DFT results

Calculations on RbFe2Te3 (Cmcm) with r²SCAN+rVV10 yield a calculated energy band gap of 0.78 eV.
With LDA against the same mixture, we obtain for Ni2AlSi (P63/mmc, no. 194) (compare: mixture) a LDA energy relative to the mixture of competing phases of -11 meV/atom.
With PBE, we obtain for UCu4In (F-43m, no. 216) a calculated energy band gap of 0.00 eV.
Calculations on ThMn5 (Amm2, no. 38) with r²SCAN (remark: the magnetic order is undecided) yield a maximum local moment m_max of 3.65 Bohr magnetons, a volume magnetization μ0M of 0.34 T, a magnitude of the spin polarisation of the Fermi-level density of states of 8 % and a min(E_non-FM) − EFM of -218 meV per magnetic atom.
Calculations on RbAl(SeO4)2 (P-1, no. 2) with r²SCAN yield a formation energy of -1.40 eV per atom.
With HSE06, we obtain for Sc4N2S3 (C2/m, no. 12) a calculated minimum vertical gap between the valence and conduction bands of 2.41 eV.
With HSE06, we obtain for CsNaSn2 (P21/c) a calculated energy band gap of 1.23 eV.
Calculations on BaMn2Sn2 (I4/mmm, no. 139) with r²SCAN yield a formation energy of -0.44 eV per atom.
With r²SCAN, we obtain for Cs2NaLaAs2 (P-4m2) a magnetic moment of 0.00 μB/atom.
Calculations on CaB2O4 (P21/c, no. 14) with r²SCAN yield a calculated minimum vertical gap between the valence and conduction bands of 7.24 eV.
With r²SCAN, we obtain for Mn3Cr2O8 (C2/m, no. 12) a magnetic moment of 0.04 μB/atom.
Calculations on AgBeAsO4 (R-3m, no. 166) with r²SCAN+rVV10 yield a volume of 12.8 A^3/atom.
With r²SCAN, we obtain for LuFe2Ge2 (I4/mmm, no. 139) a magnetic moment of 1.05 μB/atom.
Calculations on NaTiO(BO3) (P-6c2) (compare: mixture) with PBEsol against the same mixture yield an E(compound) − E(competing-phase mixture) in PBEsol of 69 meV/atom.
Experimentally, PON (alloy, I-42d) has a formation enthalpy of -371.7 kJ/mol, or -1.284 eV/atom (298 K, high-temperature solution calorimetry in sodium molybdate melt). Calculations on PON (P-1, no. 2) with r²SCAN+rVV10 yield a formation energy of -1.29 eV per atom.
Calculations on LaPdCu (Pnma, no. 62) with r²SCAN yield a magnetic moment of 0.00 μB/atom.
Calculations on SrLaFeO4 (I4mm, no. 107) with r²SCAN yield a μ_0M (r2SCAN) of 0.00 T.
With r²SCAN, we obtain for NaFe2Se2 (C2/m, no. 12) a volume of 19.8 A^3/atom.
With PBEsol+DMFT at 600 K, paramagnetic, we obtain for cubic perovskite SrCoO3 (Pm-3m) (double counting: following, kelvin: 600) a charge gap of the paramagnetic DMFT solution of 0.0 eV, a largest long-lived local moment along one axis in paramagnetic DMFT of 2.0 Bohr magnetons and a largest DMFT instantaneous on-site magnetic moment (z component) of 2.38 Bohr magnetons.
With r²SCAN, we obtain for NaMn3O6 (Cmcm) a volume of 12.2 A^3/atom.
With PBE, we obtain for YCoC2 (Cc) a magnetic moment of 0.00 μB/atom.
Calculations on Te4Se5 (P1, no. 1) with HSE06 yield a calculated energy band gap of 0.72 eV.
With r²SCAN, we obtain for ThTc2Ru2B4 (P42) (no spin) a volume of 12.8 A^3/atom.
With r²SCAN+rVV10, we obtain for Li5Yb2PbBi2 (I4mm, no. 107) (remark: the magnetic order is undecided) a magnetic moment of 0.00 μB/atom.